DFT results

PET-OMat-S (machine-learned potential) predicts that HfCuNaSe3 [Pnma] (ε_[001] = +1.2%, uniaxial) has a ΔE vs. the undeformed cell of 0.759 meV per atom and a stress along the uniaxial loading direction (positive for tension) of 0.907 GPa.
GGA-PBEsol gives zinc-blende HgSe (cell parameters taken from CdSe) a v_L (polycrystal) of 3.039 km/s, a polycrystalline transverse sound velocity of 1.268 km/s and a Debye temperature (elastic) of 140.3 K. When unstrained HgSe (zincblende, F-43m) is measured, the Debye temperature is 151 K (from elastic constants, low-temperature limit).
LDA gives MoP [P-6m2] a density of states N(E) averaged over approximately E_F ± 0.2 eV of 0.371 states/eV per atom and a Fermi-surface average of v_F of 6.493 10⁵ m/s.
PBE+D3(BJ) predicts that TaPtAs2Br2 [Pm] has a cell volume per atom of 22.3 A^3/atom.
GGA-PBE gives Ir6LiP4 [P-6m2] a heat of formation of -0.45 eV/atom.
GGA-PBEsol gives Hg3Zn [Pm-3m] a cell volume per atom of 20.9 A^3/atom.
EAM (force field) predicts that MoW4 [R-3m] (biaxially strained by -1% in the (0001) plane) has a cell volume per atom of 15.7 A^3/atom.
GGA-PBE gives BaAgFeAs2 [F222] a density of states N(E) averaged over approximately E_F ± 0.4 eV of 0.442 states/eV per atom and a maximum local spin moment of 2.888 μ_B.
r²SCAN predicts that c-ZrO2 has a cell volume per atom of 11.0 A^3/atom. Experiment gives it a volume of 10.99 Å³/atom (diffraction).
MACE-MPA-0 (machine-learned potential) gives Sn2SSe [R-3m] (on the lattice of Pb2SSe) a G_VRH of 19.78 GPa, an isotropic Young's modulus in the Voigt–Reuss–Hill (VRH) scheme of 49.91 GPa, a stiffness matrix element C11 of 58.85 GPa, a stiffness matrix element C12 of 19.41 GPa, a stiffness matrix element C13 of 25.60 GPa and a stiffness matrix element C33 of 55.44 GPa.
PET-MAD-S 1.6+D3(BJ) (machine-learned potential) gives NbTaK2O6 [P4mm] (biaxially strained by +0.8% in the (001) plane) a cell volume per atom of 12.9 A^3/atom.
LDA gives ZrSn3Se8 [P-3m1] (+1.5% biaxial strain in the (0001) plane) a ΔE vs. the undeformed cell of 4.213 meV per atom and a mean biaxial stress (tension positive) of 1.798 GPa.
PET-OMat-S (machine-learned potential) predicts that InTaZrC [P-6m2] has a stiffness matrix element C44 of 83.39 GPa, a Voigt-Reuss-Hill Poisson ratio ν_VRH of 0.249, a v_L (polycrystal) of 5.021 km/s, a polycrystalline transverse sound velocity of 2.901 km/s and a Debye temperature (elastic) of 372.8 K.
GGA-PBE gives MoWS2Te2 [P-6m2] (-0.75% biaxial strain in the (0001) plane) a calculated electronic band gap of 0.00 eV.
GGA-PBE gives FeLaO3 [Pm-3m] a total magnetic moment per atom of 0.60 μ_B/atom. When FeLaO3 (orthorhombic perovskite, Pnma) is measured, the saturation moment per atom is 0.0088 μB (single crystal, in a saturating field, weak ferromagnetic moment of canted antiferromagnet, bulk).
LDA gives Mo3VN4 [P2/m] a density of states N(E) averaged over approximately E_F ± 0.2 eV of 0.509 states/eV per atom.